Sb8SeS11 [Pm] / PBE0 / calculated bandgap 2.36 eV
CdCs$_{2}$Se$_{2}$O$_{6}$ [R-3m] / HSE06@PBE / calculated bandgap 5.32 eV
YAlO3 [R-3c] / RPBE / calculated bandgap 5.09 eV
zirconium orthogermanate (ZrGeO$_{4}$) [C2/m] / GLLB-SC / calculated bandgap 6.38 eV
Sn$_{3}$SiGe$_{2}$C$_{6}$ [Cm], (010)-oriented surface, film thickness 15.3 Å / DFT-PBEsol / calculated bandgap 0.45 eV
CdHgZnTe3 [Imm2], (010) surface, 9.0 Å film / DFT-PBE / calculated bandgap 1.17 eV
AuPd [Pm-3m] / PW91 / calculated bandgap 0.00 eV
Ga$_{2}$AsBi [R3m], (11-20)-oriented surface, film thickness 8.5 Å / vdW-DF-cx / calculated bandgap 0.61 eV
Al2Se3 [Cc], (010) surface, 10.0 Å film / PBE0@PBE / calculated bandgap 3.46 eV; vs experimental value: bulk Al2Se3 (Cc): band gap 3.1 eV
Zn$_{2}$Mg$_{3}$O$_{5}$ [I4/mmm], (110)-oriented surface, film thickness 4.3 Å / DFT-PBE / calculated bandgap 2.09 eV
Cd4Te3Se [P-43m] / DFT-PBE / calculated bandgap 0.45 eV
In$_{4}$Se$_{3}$S [Pm] / optB86b-vdW / calculated bandgap 0.40 eV
SnSi$_{3}$ [R3m], (11-20)-oriented surface, 8.1 Å thick hydrogen-passivated film / HSE06@PBE / calculated bandgap 1.76 eV
MoHfO$_{5}$ [Pm] / hybrid DFT (HSE06) / calculated bandgap 1.86 eV
Al$_{2}$Ti$_{4}$CN [P-3m1], (10-10)-oriented surface, film thickness 7.9 Å / DFT-PBE / calculated bandgap 0.00 eV
Co$_{3}$LiNa$_{2}$O$_{6}$ [C2/m] / DFT-PBE (remark: doubtful) / calculated bandgap 0.85 eV
VMnC [I-4m2], (100) surface, 7.9 Å film / PW91 (remark: doubtful) / calculated bandgap 0.00 eV
alpha-cristobalite silicon dioxide [P4$_{1}$2$_{1}$2], (100)-oriented surface, film thickness 7.6 Å / DFT-PBE / calculated bandgap 5.50 eV; vs experimental value: bulk SiO2 (amorphous, fused silica): band gap 9.0 eV (298 K)
VZrCN [P3m1] / DFT-PBEsol / calculated bandgap 0.00 eV
Mo$_{6}$W [R-3], (11-20)-oriented surface, film thickness 5.9 Å / DFT-PBEsol / calculated bandgap 0.00 eV
Sn$_{2}$SeS$_{3}$ [P-3m1] / PBE0@PBE / calculated bandgap 2.46 eV
InLi$_{4}$Na$_{2}$Sb [R-3m], (10-10)-oriented surface, film thickness 4.2 Å / DFT-PBEsol / calculated bandgap 0.00 eV
NiPt$_{2}$, (0001)-oriented film, film thickness ~13 Å, {111}-oriented with respect to the parent cubic axes / DFT-PBE / calculated bandgap 0.00 eV
HfSiTe4 [Cmc21], (110) surface, 11.4 Å film / hybrid DFT (HSE06) / calculated bandgap 0.92 eV